Calculated properties

1. HgZn2S2Se in Imm2: M11 calculated min. direct gap 6.195 eV
2. Li4CaAs2 in R-3m: PBEsol elastic stiffness c13 12.28 GPa, elastic stiffness c33 84.05 GPa, elastic stiffness c44 29.28 GPa, polycrystalline Poisson's ratio ν (Hill average) 0.164, polycrystalline longitudinal sound velocity 5.521 km s⁻¹, isotropic aggregate V_S 3.499 km s⁻¹
3. As3AlN4 in R3m: PBEsol volume per atom 15.6 Å3/atom
4. AgGaTe2 in P-4m2: PET-OMAD-S (machine-learned potential) elastic stiffness c44 24.36 GPa, polycrystalline Poisson's ratio ν (Hill average) 0.336, polycrystalline longitudinal sound velocity 3.426 km s⁻¹, isotropic aggregate V_S 1.704 km s⁻¹, Debye temperature derived from elastic moduli 183.0 K; vs expt.: AgGaTe2 (I-42d): longitudinal speed of sound = 2.99 km/s; AgGaTe2 (chalcopyrite, I-42d): Debye temperature = 212 K
5. Cs2PbSb2 in Ibam: r²SCAN volume per atom 49.6 Å3/atom
6. TaTiN2 in Pmma: MACE-MPA-0 (machine-learned potential) minimum optical phonon frequency ω_min at the Γ point (imaginary modes negative) 88.83 cm-1
7. SrCl4 in P-1: r2SCAN+D3(BJ)-ATM (remark: doubtful) electron effective mass m* 1.76 m₀
8. YTlPbI6 in P312: BLYP Voigt–Reuss–Hill shear modulus 3.91 GPa, VRH-averaged elastic modulus E 10.42 GPa, elastic stiffness c11 19.54 GPa, elastic stiffness c12 11.07 GPa, elastic stiffness c13 6.90 GPa
9. LiAgGa2Se4 in I-42m: r²SCAN ΔH_f -0.77 eV/atom
10. SrMg2N2 in P-3m1, +2% biaxial strain in the (0001) plane, other dimensions held: HSE06 calculated min. direct gap 2.635 eV
11. HfScCu in P4/nmm: r²SCAN ΔH_f -0.13 eV/atom
12. BeMn3Te4 in P3m1: AM05 (remark: not the ground state) net spin moment 1.86 μB/atom
13. cubic CdF2: PBEsol bulk elastic modulus 110 GPa; vs expt.: bulk modulus = 106 GPa
14. Sc2HfN3 in P-3m1: rMS-RPBEl ΔH_f -1.81 eV/atom
15. LiIrAs2O6 in R3: LDA (remark: doubtful: it relaxed to a cell whose proportions differ from the given one's by over 8%) hole effective mass (harmonic mean over directions) 2.910 m₀
16. Sr2AlAsO6 in Fm-3m, +1% uniaxial strain along [111]: HSE03 calculated min. direct gap 2.888 eV